First-principles data

SrZrCu4Si4 (space group No. 99) by r2SCAN (remark: doubtful: it includes the strain energy of another functional's geometry) → formation energy -0.35 eV per atom
Ba2VCrO5 (space group Cc) by PBE+U → largest local magnetic moment (spin contribution) 2.810 Bohr magnetons
Cu2OSe (space group No. 115) by PBE (remark: without LO-TO splitting) → highest Γ-point phonon frequency 429 cm^-1
rutile-type cupric fluoride (space group No. 136) by PET-OMat-S (machine-learned potential) → average volume per atom 11.6 Å³ per atom; vs expt.: CuF2 (P21/c): volume 11.45 Å³/atom (diffraction)
Y3Si6N11 (space group P4bm), +3% biaxial strain in the (001) plane by r2SCAN → calculated lowest direct band-gap energy E_dir 3.550 eV
hexagonal chromium disilicide, -1.2% strain applied along the [0001] axis by r2SCAN → min. optical phonon freq. at Γ (imag. as negative) 210.4 cm^-1
ordered Ge0.5Si0.5O2 (space group No. 5), +1.5% biaxial (001) strain at constant perpendicular cell length by PBE+D3(BJ) → calculated lowest direct band-gap energy E_dir 4.135 eV
In3GaO6 (space group R3), +2% biaxial strain in the (0001) plane by LDA (remark: doubtful) → orientationally averaged effective hole mass (harmonic average) 2.627 m0
ScIn7N8 (space group C2/m), -2% uniaxial strain along [001] by GFN1-xTB (tight binding) → average volume per atom 11.2 Å³ per atom
CoPtPd2Si4 (space group Pm), -0.75% uniaxial strain along [001] by MACE-MPA-0 (machine-learned potential) → average volume per atom 14.1 Å³ per atom
LiZnP (space group F-43m), +1.5% uniaxial strain along [110] by PBEsol → calculated lowest direct band-gap energy E_dir 1.550 eV
ordered In0.5Al0.5BN2 (space group No. 6) by PBE (remark: doubtful) → mean electronic dielectric constant ε∞ 6.173, directionally averaged long-wavelength refractive index 2.485
full-Heusler MnNi2Ge, uniaxial [001] strain of +3%, laterally clamped by PBE → near-Fermi-level density of states (DOS, window half-width ≈ 0.2 eV) 0.672 states/eV per atom, avg. Fermi velocity vF 3.996 10⁵ m/s, spin polarization P close to the Fermi level -24.62 %, largest local magnetic moment (spin contribution) 3.329 Bohr magnetons
YGa2Al3N6 (space group No. 8) by PET-MAD-S 1.6 (machine-learned potential) → Hill-averaged shear modulus GH 84.18 GPa, VRH Young's modulus 218.3 GPa, Poisson's ratio (Hill) 0.297, isotropic aggregate VP 7.966 km s⁻¹, transverse elastic wave velocity in the polycrystal 4.282 km s⁻¹, Debye temperature ΘD from the average sound velocity 624.2 K
titania (space group No. 154) by r2SCAN (remark: doubtful) → orientationally averaged effective hole mass (harmonic average) 1.740 m0; vs expt.: TiO2 (anatase, I41/amd): hole mass 0.8 m_e
SnWTe4 (space group No. 187), -1.5% equibiaxial strain in (0001) by r2SCAN+rVV10 → near-Fermi-level density of states (DOS, window half-width ≈ 0.2 eV) 0.382 states/eV per atom
CrSiO4 (space group Cmmm) by MACE-MPA-0 (machine-learned potential) → incompressibility 231 GPa
NaLaZr2O6 (space group No. 123), at 12 GPa by PBE0 → calculated lowest direct band-gap energy E_dir 5.710 eV
SrAg4PbO4 (space group No. 5), +1.5% equibiaxial strain in (010) by PBE → maximum first-shell bond length around silver 2.113 Å, relative change in the (010) interplanar spacing -2.361 %
CaMg7Ge4 (space group No. 215) by PBE → ρ 2.998 g/cm^3, mean NN distance 2.804 Å, cell parameter a 6.521 Å, Ge-site bond length averaged over the 8 nearest neighbours 2.824 Å
LiAuO (space group No. 70), -0.75% strain applied along the [100] axis by PBE → calculated lowest direct band-gap energy E_dir 0.737 eV
RuCo2Ni2Si10 (space group No. 107), at 8 GPa by PBEsol → volume change -3.964 %
ordered Hf0.25Zr0.75O2 (space group No. 21) by LDA (remark: without LO-TO splitting) → highest Γ-point phonon frequency 808 cm^-1
ordered Zr0.5Ti0.5O2 (space group No. 31), +2% biaxial (001) strain at constant perpendicular cell length by PET-MAD-S 1.6 (machine-learned potential) → strain energy per atom 11.83 meV per atom, mean in-plane stress σ∥ (positive = tensile) 4.812 GPa
CsRbPbBrI5 (space group Imm2) by PBEsol (remark: doubtful) → near-Fermi-level density of states (DOS, window half-width ≈ 0.2 eV) 0.363 states/eV per atom
ScInN2 (space group P3m1) by AM05 → average volume per atom 14.9 Å³ per atom
Ni4CuAl5 (space group No. 83) by r2SCAN → average volume per atom 11.9 Å³ per atom
NiCuAl2 (space group P4/mmm), +4.5% biaxial strain in the (001) plane, other dimensions held by MS2 → near-Fermi-level density of states (DOS, window half-width ≈ 0.2 eV) 0.272 states/eV per atom, avg. Fermi velocity vF 8.610 10⁵ m/s
iron (space group No. 217) by PBE (remark: doubtful) → average volume per atom 12.0 Å³ per atom; vs expt.: Fe (Im-3m): volume 11.78 Å³/atom (298 K, diffraction)
AgAlPt3O8 (space group No. 160), -1% equibiaxial strain in (0001) by PBEsol → cell parameter a 6.045 Å, length of lattice vector c 14.31 Å, ρ 9.330 g/cm^3, mean NN distance 1.993 Å, minimum first-shell coordination distance d_min of Al 1.939 Å, maximum first-shell bond length around aluminum 2.159 Å
YLuCl6 (space group No. 5), -1% strain applied along the [100] axis by PBE+D3(BJ) → cell parameter a 6.701 Å, cell parameter along the b axis 11.74 Å, length of lattice vector c 6.374 Å, ρ 3.366 g/cm^3, mean NN distance 2.599 Å, minimum first-shell coordination distance d_min of Cl 2.590 Å
InGaP2 (space group Cm) by r2SCAN (remark: doubtful: it includes the strain energy of another functional's geometry) → formation energy -0.41 eV per atom